Simulation summary

1. MnNiNaO$_4$ (space group P2$_1$/m): r2SCAN+rVV10 volume 11.0 Å³/atom
2. Ga$_2$InCa$_2$ (space group P4/mbm): PBE volume 25.4 Å³/atom
3. Sc2Rh7Zn7 (space group R-3m): r2SCAN volume 14.1 Å³/atom
4. W6Co16Si7 (space group Fm-3m): r2SCAN volume 11.4 Å³/atom
5. Re2SiP2 (space group P-4c2), no spin: r2SCAN volume 14.1 Å³/atom
6. CrVO4-type InPO$_4$: r2SCAN volume 12.2 Å³/atom; vs measured: volume 11.75 Å³/atom (diffraction)
7. Ga$_{12}$FeY$_4$ (space group Im$\bar{3}$m): r2SCAN volume 18.4 Å³/atom; vs measured: volume 18.48 Å³/atom (298 K, diffraction)
8. CrF$_3$ (space group Cmcm): r2SCAN+U volume 13.8 Å³/atom
9. Tl2Cu3InTe4 (space group P42/mcm): PBEsol volume 25.5 Å³/atom
10. MnCdBr$_4$ (space group R$\bar{3}$m): r2SCAN+rVV10 volume 27.6 Å³/atom
11. Sb4H3Cl9 (space group Pm): r2SCAN+D4 volume 28.4 Å³/atom
12. PdFeF$_6$ (space group P$\bar{1}$): r2SCAN+U volume 12.8 Å³/atom
13. alpha-GeTe (space group R3m): optB88-vdW volume 28.4 Å³/atom; vs measured: GeTe (Fm-3m): volume 27.27 Å³/atom (diffraction)
14. V$_2$ScK$_3$O$_8$ (space group P$\bar{3}$m1): PBEsol volume 15.1 Å³/atom; vs measured: volume 15.36 Å³/atom (293 K, diffraction)
15. SiAsTe$_3$ (space group P2/m): r2SCAN+rVV10 volume 35.8 Å³/atom
16. Mn$_3$C (space group I$\bar{4}$), non-spin-polarized: r2SCAN volume 8.8 Å³/atom
17. Al$_4$Os$_3$Ru$_2$Ti (space group P4/mmm): r2SCAN volume 13.6 Å³/atom
18. LuLiO$_2$ (space group P3m1): HSE06 volume 12.5 Å³/atom
19. Sn$_4$Ru$_7$Ti$_4$ (space group P$\bar{4}$3m): r2SCAN volume 16.1 Å³/atom
20. SnLi$_8$As (space group R$\bar{3}$m): PBE volume 16.6 Å³/atom
21. CrHg$_3$O$_6$ (space group P$\bar{1}$): r2SCAN+rVV10 volume 14.6 Å³/atom
22. Ga$_2$PdBr$_8$ (space group C2/m): r2SCAN+rVV10 volume 31.0 Å³/atom; vs measured: volume 33.46 Å³/atom (diffraction)
23. Os$_5$TaLu$_2$Si$_2$ (space group P4/mbm): PBE volume 16.3 Å³/atom
24. MnK$_2$Cl$_5$ (space group Pnma): r2SCAN+U volume 26.0 Å³/atom
25. CsCoCl3 (space group P63/mmc): r2SCAN volume 27.3 Å³/atom; vs measured: volume 27.09 Å³/atom (diffraction)
26. Zr$_3$Cu$_4$Ba$_2$S$_{10}$ (space group C2/m): PBEsol volume 21.5 Å³/atom
27. CuNi$_2$Sb$_2$O$_{10}$H$_4$ (space group P2$_1$/c): r2SCAN volume 8.9 Å³/atom
28. ScCaCs$_2$I$_6$ (space group P$\bar{6}$m2): r2SCAN volume 44.3 Å³/atom
29. HgNa$_2$Te (space group Fm$\bar{3}$m): r2SCAN volume 27.5 Å³/atom
30. BeCuYSi$_2$ (space group I$\bar{4}$m2): PBE volume 15.2 Å³/atom
31. FeMo(SO4)3 (space group Pc): r2SCAN volume 12.7 Å³/atom
32. rock-salt NiO: PBE volume 9.2 Å³/atom; vs measured: volume 9.11 Å³/atom (diffraction)